Computed values

Q: What does rSCAN give for La2NiCdO6 in R-3, no. 148?
A: The conduction-band effective mass is 2.25 mₑ.

Q: What does r2SCAN+rVV10 give for B4N2PSb in Cm, no. 8 ((100) in-plane biaxial strain of -2%)?
A: The DOS within ~0.2 eV of EF is 0.101 states/eV per atom and the average in-plane stress (tensile positive) is -8.116 GPa.

Q: What does DFT-PBEsol give for L12 CrPt3 in Pm-3m, no. 221?
A: The bulk modulus B0 is 265 GPa.

Task: estimate the rigid-ion Morse (force field) result for Al4ZrTi2O12 in R-3 (+3% uniaxial strain along [11-20]).
Answer: cell volume per atom 9.8 Å³/atom

Q: What does DFT-r2SCAN give for TiO in P-62m, no. 189?
A: The unit cell dimension a is 4.978 Å, the lattice constant c is 2.868 Å, the mass density is 5.170 g/cm^3, the average nearest-neighbor distance is 2.008 Å, the minimum first-shell distance around Ti is 1.963 Å and the longest Ti bond length in the first coordination shell is 2.097 Å.
In the lab, it shows a = 4.994, c = 2.877 Å (single crystal, X-ray diffraction). In the lab, TiO (cubic, Fm-3m) shows a density of 4.917 g/cm³ (298 K, macroscopic density, quenched from 1000 C, vacancy-containing).

Task: estimate the DFT (LDA) result for LiGaSnSe4 in Ama2, no. 40 (remark: doubtful: it includes the strain energy of another functional's geometry).
Answer: ΔE relative to the I-4 configuration 65.44 meV per atom

Task: estimate the PBEsol+SOC result for CsVAs2O7 in C2.
Answer: largest local magnetic moment (spin contribution) 1.803 μB and largest single-atom μ_orb (magnitude) 0.066 μB

Task: estimate the MACE-MPA-0 (machine-learned potential) result for TaW6 in C2/m.
Answer: lowest optical-branch frequency at the BZ center (negative for an imaginary mode) 96.56 cm⁻¹

Task: estimate the SevenNet-l3i5 (machine-learned potential) result for HfTa3 in Fm-3m.
Answer: elastic stiffness c11 180.4 GPa, elastic stiffness c12 158.7 GPa and elastic stiffness c44 -1.54 GPa

Task: estimate the DFT-r2SCAN result for SnTiO3 in Amm2, no. 38.
Answer: E_form -2.48 eV/atom

Q: What does DFT-HSE06 give for Al2In2NPAs2 in Amm2 (remark: doubtful: it includes the strain energy of another functional's geometry)?
A: The E_form is -0.38 eV/atom.

Q: What does SevenNet-0 (machine-learned potential) give for Ag2FeGeSe4 in Pmn21, no. 31 (remark: not the ground state)?
A: The lowest optical-branch frequency at the BZ center (negative for an imaginary mode) is 30.67 cm⁻¹.

Task: estimate the DFT-r2SCAN result for Li2LaSi2 in P4/mmm, no. 123.
Answer: cell volume per atom 20.7 Å³/atom

Task: estimate the HSE06@PBE result for BeZnTe2 in P-4m2 (+0.75% biaxial strain in the (001) plane).
Answer: calculated direct gap Eg,dir 2.740 eV

Q: What does DFT-HSE06 give for scheelite-type BaWO4 in I41/a, no. 88 (-2.4% uniaxial strain parallel to [001])?
A: The cell volume per atom is 16.8 Å³/atom.

Q: What does PBEsol+DMFT give for AgCuF6 in P312, no. 149 (shear strain of +3.6% between the [1-100] and [0001] directions)?
A: The max. long-lived d moment (PM state) is 0.284 μB and the highest instantaneous on-site magnetic moment of the d electrons is 0.963 μB.